Computed values

brownmillerite Sr2In2O5; DFT (PBE); mean atomic volume: 16.1 Å³/atom; vs experiment: volume = 15.46 Å³/atom (diffraction)
barium sodium silicide (BaNaSi4) (P2/m); DFT (PBEsol); mean atomic volume: 23.5 Å³/atom
SnZr2GeO8 (P-4m2); DFT (PBEsol); mean atomic volume: 11.0 Å³/atom
sodium manganese antimonide (NaMnSb4) (Pnma); DFT (PBE); mean atomic volume: 28.1 Å³/atom
Fe-Co-Pt-Ni compound Fe3CoPt3Ni5 (Pmm2), (001) biaxial strain, ε = -2.25%; DFT (PBE); mean atomic volume: 12.2 Å³/atom
ferroelectric LiTaO3 (R3c); MACE-MPA-0 (machine-learned potential); mean atomic volume: 10.9 Å³/atom; vs experiment: volume = 10.57 Å³/atom (293 K, diffraction)
Hg4MgSeTe4 (R3m); revPBE+D3(BJ); mean atomic volume: 33.4 Å³/atom
Nb-Rh-Co-Ag compound NbRhCoAg (Pmmm); PET-MAD-S 1.6 (machine-learned potential); mean atomic volume: 14.4 Å³/atom
cadmium gallium tin oxide (Cd3Ga2SnO8) (Cm), (001) biaxial strain, ε = +2.4%; DFT (LDA); mean atomic volume: 12.7 Å³/atom
magnesium zinc oxide (MgZn5O6) (P31m), (10-10) biaxial strain, ε = -1%; DFT (PBEsol); mean atomic volume: 11.8 Å³/atom
CoNiCu2 (P3m1), -1.6% biaxial strain in the (0001) plane; EAM (force field); mean atomic volume: 11.2 Å³/atom
ZrHfO4 (P-4m2), at 9 GPa; DFT (r2SCAN); mean atomic volume: 10.7 Å³/atom
tungsten molybdenum nitride (WMoN2) (Pmm2); DFT (r2SCAN); mean atomic volume: 10.2 Å³/atom
mercury zinc telluride (HgZnTe2) (P3m1); DFT (PBE); mean atomic volume: 33.1 Å³/atom
potassium scandium hafnium oxide (KScHf2O6) (Pmm2); DFT (r2SCAN); mean atomic volume: 14.0 Å³/atom
Hg2TeS (P-4m2); AM05; mean atomic volume: 29.3 Å³/atom
calcium zinc silicide (Ca2Zn3Si) (R-3m); DFT (PBE); mean atomic volume: 19.7 Å³/atom
Sr-Ca-Mn-Bi compound SrCaMn2Bi4 (P4mm); DFT (PBE) (remark: not the ground state); mean atomic volume: 28.9 Å³/atom
Au-Ag-In compound Au3Ag4In5 (Cm), (010) biaxial strain, ε = -1.5%; DFT (r2SCAN); mean atomic volume: 20.0 Å³/atom
barium titanium tin oxide (Ba2TiSnO6) (Pmm2), (001) biaxial strain, ε = -2%; DFT (PBE); mean atomic volume: 13.7 Å³/atom
Nb-Mo-Ru compound NbMoRu2 (P4/mmm), (100) biaxial strain, ε = -0.75%; DFT (PBEsol); mean atomic volume: 14.8 Å³/atom
Ni-Fe compound Ni3Fe (C2/m), (001) biaxial strain, ε = +0.5%; EAM (force field); mean atomic volume: 11.1 Å³/atom; vs experiment: unstrained Ni3Fe (Pm-3m): volume = 11.14 Å³/atom (diffraction)
Zn2SnSiO6 (R3); rigid-ion Morse (force field); mean atomic volume: 10.1 Å³/atom
Mg5S3SeTe (Imm2); DFT (r2SCAN); mean atomic volume: 25.2 Å³/atom
Ag-Cu-Sn compound AgCu5Sn2 (Pmm2), (001) biaxial strain, ε = -1.6%; DFT (PBEsol); mean atomic volume: 14.5 Å³/atom
Hg4SeTe2S (Aem2), (001) biaxial strain, ε = -1.5%; SevenNet-0 (machine-learned potential); mean atomic volume: 32.6 Å³/atom
hafnium tin selenide (HfSn3Se8) (Cmmm), at a pressure of 2 GPa; DFT (PBEsol); mean atomic volume: 24.4 Å³/atom
quartz (SiO2) (P3121); DFT (PBEsol); mean atomic volume: 12.9 Å³/atom; vs experiment: volume = 12.57 Å³/atom (diffraction)
kochkarite (PbBi4Te7) (P-3m1), +0.75% biaxial strain in the (0001) plane; PBE+D3(BJ); mean atomic volume: 33.6 Å³/atom
C (Fd-3m), +3.6% biaxial strain in the (001) plane; SCC-DFTB (tight binding); mean atomic volume: 6.0 Å³/atom; vs experiment: unstrained C (Fd-3m): volume = 5.67 Å³/atom (diffraction)
monoclinic HfO2 (P21/c), uniaxial strain ε = -3% along [100]; SevenNet-l3i5 (machine-learned potential); mean atomic volume: 11.5 Å³/atom; vs experiment: unstrained HfO2 (P21/c): volume = 11.53 Å³/atom (diffraction)
Ga4Se3S (P3m1); PET-OMat-S+D3(BJ) (machine-learned potential); mean atomic volume: 23.8 Å³/atom